SnY6Ge2S3 [No. 12] was studied in r²SCAN, where its plasma frequency equals 2.27 eV, its rms Fermi velocity equals 4.65 ×10⁵ m/s, its resistivity times mean free path equals 48.4 ×10⁻¹⁶ Ω m², its lowest plasma frequency equals 1.99 eV, its highest plasma frequency equals 2.55 eV and its resistivity times mean free path along best axis equals 41.7 ×10⁻¹⁶ Ω m².
CuMg [No. 166] was studied in r²SCAN, where its interband ε2 (0.5 eV) equals 64, its interband ε2 (0.75 eV) equals 26, its interband ε2 (1 eV) equals 20, its interband ε2 (1.25 eV) equals 16, its interband ε2 (1.5 eV) equals 13 and its interband ε2 (2 eV) equals 11.
Ba2FeScAsO3 [P4/nmm] was studied in r²SCAN, where its electron density of states mass equals 1.5 m_e, its effective density of conduction states at 300 K equals 4.7e+19 per cm³, its distance to the next conduction band of its spin equals 0.03 eV, its hole mass equals 1.6 m_e, its hole density of states mass equals 1.9 m_e and its effective density of valence states at 300 K equals 6.7e+19 per cm³.
ZnMg3La [No. 11] was studied in r²SCAN, where its nearest neighbours (Mg–Zn) equals 2.74 Å and its nearest neighbours (La–Zn) equals 3.17 Å.
Within r²SCAN shifted to the HSE06 gap, PtCoLiS4 [No. 74] is found to have a refractive index at long wavelengths of 3.08, an electronic permittivity of 9.48, a refractive index at 589 nm of 3.67, a birefringence at long wavelengths of 0.047, a birefringence at 589 nm of 0.086 and an onset of direct absorption at 1 per μm of 2.19 eV.
Bi2Ag2Pd5 [No. 12] was studied in r²SCAN, where its interband ε2 (0.5 eV) equals 71, its interband ε2 (0.75 eV) equals 52, its interband ε2 (1 eV) equals 41, its interband ε2 (1.25 eV) equals 30, its interband ε2 (1.5 eV) equals 25 and its interband ε2 (2 eV) equals 19.
GaRhCoMg [No. 216] was studied in r²SCAN (remark: metallic, and in good metals electrons carry most of the heat), where its bulk over shear modulus equals 1.71, its longitudinal sound speed equals 5.54 km/s, its transverse sound speed equals 3.18 km/s, its mean sound speed equals 3.53 km/s, its Debye temperature equals 442 K and its minimum lattice thermal conductivity equals 1.2 W/(m K).
Within r²SCAN, NiCoSrGe2 [No. 119] is found to have a mean Bader charge (Sr) of 1.38 e, a mean Bader charge (Co) of -0.11 e, a mean Bader charge (Ni) of -0.30 e and a mean Bader charge (Ge) of -0.49 e.
Within r²SCAN, Ca2TiIr3 [P63/mmc] is found to have an absorption of a small sphere in water (400 to 700 nm) of 14 μm²/μm³ and an absorption of a small sphere in water (700 to 1350 nm) of 4.7 μm²/μm³.
In2Au9Cu [No. 123] was studied in r²SCAN, where its plasma frequency equals 7.60 eV, its rms Fermi velocity equals 11.1 ×10⁵ m/s, its resistivity times mean free path equals 9.83 ×10⁻¹⁶ Ω m², its lowest plasma frequency equals 7.34 eV, its highest plasma frequency equals 7.72 eV and its resistivity times mean free path along best axis equals 9.44 ×10⁻¹⁶ Ω m².
Within r²SCAN+rVV10, CuK3P2S7 [No. 14] is found to have a mean electron mass of 1.90 electron masses.
Within r²SCAN, PaSc3K4S8 [No. 166] is found to have an energy of formation of -1.9 eV per atom.
Within r²SCAN, Sn2Au4CuSr [No. 166] is found to have a states at Fermi level with spin-orbit coupling of 0.28 per eV per atom.
CoFr3H6 [No. 225] was studied in HSE06, where its theoretical band gap equals 3.9 eV.
Within r²SCAN, BiAu4Pd3 [No. 71] is found to have a mean Bader basin volume (Pd) of 16.5 Å³, a mean Bader basin volume (Au) of 18.3 Å³ and a mean Bader basin volume (Bi) of 18.9 Å³.
Ba2O5S [No. 12] was studied in r²SCAN, where its electron mass (along b) equals 0.52 m_e, its electron mass (at 6° from the normal to the ab plane) equals 0.57 m_e and its electron mass (at 6° from a) equals 0.63 m_e.
ZnCrMg14 [No. 38] was studied in r²SCAN, where its largest spin moment within a sphere equals 4.03 μB.
Within r²SCAN, Ni5LaSi3 [No. 63] is found to have an interband ε2 (3 eV) of 9.8 and an interband ε2 (5 eV) of 8.3.
Within r²SCAN, Mg3Au4Zn2 [C2/m] is found to have a volume of 17 Å³ per atom.
Within r²SCAN+rVV10, ZnHgSeS [No. 160] is found to have an elastic constant (C11) of 93.7 GPa, an elastic constant (C12) of 49.5 GPa, an elastic constant (C13) of 46.2 GPa, an elastic constant (C33) of 110 GPa, an elastic constant (C44) of 16.9 GPa and an elastic constant (C14) of -7.5 GPa.
Within r²SCAN+rVV10, Rb3AgS2 [Ibam] is found to have an electrons per atom (filled shells, Rb 4p) of 6.0, a band centre from the valence band top (filled shells, Rb 4p) of -10.75 eV, an electrons per atom (filled shells, Ag 4d) of 9.8, a band centre from the valence band top (filled shells, Ag 4d) of -3.04 eV, an electrons per atom (filled shells, S 3p) of 5.3 and a band centre from the valence band top (filled shells, S 3p) of -0.90 eV.
Ga3TaZr4 [No. 140] was studied in r²SCAN (remark: metallic, and in good metals electrons carry most of the heat), where its bulk over shear modulus equals 2.05, its longitudinal sound speed equals 5.06 km/s, its transverse sound speed equals 2.75 km/s, its mean sound speed equals 3.07 km/s, its Debye temperature equals 340 K and its minimum lattice thermal conductivity equals 0.82 W/(m K).
Within r²SCAN, Sr15Ba [No. 123] is found to have a mean Bader charge (Ba) of 0.47 e and a mean Bader charge (Sr) of -0.03 e.
Within r²SCAN+U+rVV10, α-FeSO3·3H2O (remark: Two compounds that might be among its lowest competing phases, Fe7S8 (from the Materials Project, space group C2/c, with 30 atoms in its primitive cell) and Fe7S8 (from the Materials Project, space group P3_121, with 45 atoms in its primitive cell), went uncalculated, so the energy above the hull may be too low) is found to have an energy above hull of 33 meV/atom.